| Crystal | Space group | Case | expt. | Functional | Calculated energy band gap [eV] |
|---|---|---|---|---|---|
| (1 1 0) Cu<sub>4</sub>OSe surface | P-43m, #215 | film 13.2 angstroms in thickness | - | r²SCAN+rVV10 | 0.53 |
| CsCl-type LiPd | - | - | - | PBEsol | 0.00 |
| SnGeS<sub>2</sub>Se<sub>2</sub> | P2<sub>1</sub>/m, #11 | - | - | HSE06 | 1.00 |
| (1 1 0) AlInGaPSb<sub>2</sub> surface | C222<sub>1</sub>, #20 | film 11.5 angstroms in thickness | - | PBE0@PBE | 1.94 |
| niobium(IV) selenide (NbSe<sub>2</sub>) | P6<sub>3</sub>/mmc, #194 | 2D sheet, 4-layer slab | bulk NbSe2 (P63/mmc): band gap = 0 eV (a metal, no gap) | PBE | 0.00 |
| alpha-stannous oxide | P4/nmm, #129 | 2D sheet, 2-layer slab | SnO (P4/nmm): optical gap = 4.2 eV (nanostructure, 1 layer, electron energy-loss onset) | optB86b-vdW | 1.07 |
| B19 TiPt | Pmma, #51 | - | - | PBE | 0.00 |
| (1 0 0) Hg<sub>2</sub>ZnTe<sub>3</sub> surface | Imm2, #44 | film 9.1 angstroms in thickness | - | HSE06 | 1.51 |
| HfAl4NbC6 | C2/m | - | - | PBE | 0.00 |
| (11-20) ordered Cd<sub>0.5</sub>Zn<sub>0.5</sub>Se surface | P3m1, #156 | film 4.1 angstroms in thickness | bulk Cd0.5Zn0.5Se (alloy, F-43m): band gap = 2.1 eV (experimental value quoted from Adachi's 2009 compilation) | HSE06@PBE | 3.30 |
| TaMo | - | (010)-oriented film, t<sub>film</sub> ≈ 9 Å, surface ∥ parent {110}_cubic | - | PBEsol | 0.00 |
| (0 0 1) TaNO surface | C2/m, #12 | film 12.8 angstroms in thickness | bulk TaNO (C2/m): band gap = 2.03 eV (powder, optical) | PBEsol | 1.63 |
| ordered Ge<sub>0.5</sub>Si<sub>0.5</sub>O<sub>2</sub> | C222<sub>1</sub>, #20 | - | - | PW91 | 4.45 |
| cubic SrTiO3 | Pm-3m | - | band gap = 3.2 eV (powder, photoelectrochemical photocurrent spectrum) | PBE0 | 4.09 |
| ordered ZnS<sub>0.5</sub>Se<sub>0.5</sub> | C2, #5 | - | - | PBE0@PBE | 3.47 |
| VTaAs2Br2 | - | sheet | - | PBEsol | 0.00 |